Simulation summary

Formula; Space group; Case; Theory; Result; experimental value
CuSbF2Cl2; Pmn21; -; PBE+D3(BJ); "a-axis length 3.650 angstrom; b-axis lattice constant 6.624 angstrom; cell length c 9.074 angstrom; calculated density 4.454 g/cc; mean NN distance 2.171 angstrom"; -
AuTe2I; #51; -3% biaxial strain parallel to (010); MACE-MPA-0 (machine-learned potential); "strain energy 6.564 meV per atom; average in-plane stress (σxx + σyy)/2 (tensile > 0) -1.093 GPa"; -
SnCoCuAu; #156; -; vdW-DF-C09; heat of formation 0.27 eV per atom; -
Ti6PtNi6Ga16; Fm-3m; -; PBE; largest local magnetic moment (spin contribution) 0.000 Bohr magnetons; -
MoZrC2; #123; +1.5% biaxial strain parallel to (001); r2SCAN; εzz (z normal to the (001) plane) -0.549 %; -
GaInAl2O6; P-3m1; -; GW (G₀W₀@PBE); theoretical lowest direct band-gap energy E_dir 4.705 eV; -
TiO2; Fm-3m; on the lattice of HfO2; PBEsol; theoretical lowest direct band-gap energy E_dir 1.535 eV; unstrained TiO2 (anatase, I41/amd): smallest direct gap 3.98 eV (experiment quoted from earlier work)
GeSb2Se4; -; free-standing 2D crystal, uniaxial strain εyy = -1%, y in-plane and ⊥ shortest lattice vector; rev-vdW-DF2; "mean NN distance 2.775 angstrom; vertical distance between the top and bottom atoms 10.56 angstrom; smallest first-neighbour distance of selenium 2.623 angstrom; longest Se–X distance (X = first-shell neighbor) 2.997 angstrom; in-plane transverse strain 0.312 %"; -